cubic FeCoPd₂ (space group Fm3̄m), on the lattice of FeCoNi2 by PBEsol -> DOS near EF (about ±0.2 eV) 1.430 states/eV per atom, average electron speed at the Fermi level 2.579 10⁵ m/s, spin polarisation near the Fermi level -52.70 %, largest local spin magnetic moment μ_spin 2.685 μB
tetragonal Pb₂RuGeO₆ (space group I4/m) by PBEsol -> formation energy -1.21 eV atom⁻¹
Nb3Ge (space group Pm-3m) by PBEsol -> DOS near EF (about ±0.2 eV) 0.894 states/eV per atom
corundum-type In₂S₃, +2.4% biaxial strain in the (0001) plane, other dimensions held by BLYP (remark: without LO-TO splitting) -> maximum zone-center phonon frequency (no LO-TO splitting) 271 1/cm; vs lab value: unstrained In2S3 (tetragonal defect spinel, I41/amd): highest zone-centre phonon 367 cm⁻¹ (Raman scattering)
rhombohedral HfZr₃C₃N (space group R3m), +0.8% biaxial strain in the (0001) plane by r2SCAN -> atomic volume 12.8 Å³/atom
PdCoAl4 (space group R-3m), at 10 GPa by r2SCAN -> atomic volume 14.8 Å³/atom
orthorhombic ordered Hf₀.₂₅Zr₀.₇₅Si₂ (space group Amm2) by PET-OMAD-S (machine-learned potential) -> lowest optical phonon frequency at Γ (imaginary shown as negative) 136.2 1/cm
Y3Sc2InN6 (space group P3m1) by PET-OMAD-S (machine-learned potential) -> atomic volume 12.9 Å³/atom
orthorhombic GeSe (space group Pnma), on the lattice of GeS by TPSS -> theoretical lowest direct bandgap 0.314 eV; vs lab value: unstrained GeSe (orthorhombic layered, Pnma): smallest direct gap 1.21 eV (300 K, photoreflectance)
orthorhombic GaAlPSb (space group I2₁2₁2₁), +3.6% shear strain between [100] and [001] by PBE -> mean nearest-neighbour distance 2.480 Å, shortest P–neighbor distance in the first coordination shell 2.425 Å, largest P–ligand distance in the first coordination shell 2.474 Å
monoclinic YLuTa₂O₈ (space group C2), +1.2% biaxial strain in the (001) plane by MACE-MPA-0 (machine-learned potential) -> atomic volume 12.5 Å³/atom
rhombohedral PbHfO₃ (space group R3m) by GW (G0W0 from PBE) -> theoretical lowest direct bandgap 3.739 eV; vs lab value: PbHfO3 (perovskite, Pbam): band gap 3.4 eV (optical measurement)
tetragonal ordered Sc₀.₅Al₀.₅N (space group P4/mmm) by rSCAN -> formation energy -1.63 eV atom⁻¹
Fe2PtMn9 (space group P4/mmm), on the lattice of Fe2PtNi9 by LDA (remark: doubtful) -> DOS near EF (about ±0.4 eV) 1.480 states/eV per atom
orthorhombic Pb₂ZrTiO₆ (space group Amm2), -0.75% biaxial strain in the (001) plane by PBE -> lattice strain perpendicular to the (001) planes 2.611 %
orthorhombic ordered Al₀.₅Ga₀.₅P (space group Pmm2) by PBEsol -> atomic volume 20.4 Å³/atom
Ga4SeS3 (space group P3m1), +1.5% biaxial strain in the (0001) plane by GLLB-SC -> theoretical band gap 1.87 eV
hexagonal LuRu₃Si₂ (space group P6/mmm) by PET-MAD-S 1.6 (machine-learned potential) (remark: without LO-TO splitting) -> maximum zone-center phonon frequency (no LO-TO splitting) 440 1/cm
tetragonal CsRbSn₂Cl₆ (space group P4/mmm) by PET-OMAD-S+D3(BJ) (machine-learned potential) (remark: without LO-TO splitting) -> maximum zone-center phonon frequency (no LO-TO splitting) 253 1/cm
tetragonal NiCu₂AuSn₂ (space group I4mm) by PET-OMat-S (machine-learned potential) -> elastic stiffness constant C44 52.34 GPa
monoclinic ZrNbNi₂ (space group Pm) by PBEsol -> atomic volume 15.1 Å³/atom
In3AlP4 (space group I-42m) by HSE03 -> theoretical band gap 1.92 eV; vs lab value: In3AlP4 (alloy, P63mc): band gap 2.05 eV (nanostructure, 300 K, cathodoluminescence)
cubic GeFe₂O₄ (space group Fd3̄m), +1.5% biaxial strain in the (111) plane by PBEsol (remark: doubtful) -> mean biaxial stress (tension positive) 3.123 GPa
orthorhombic AlB₅As₆ (space group Amm2) by LDA -> theoretical band gap 0.31 eV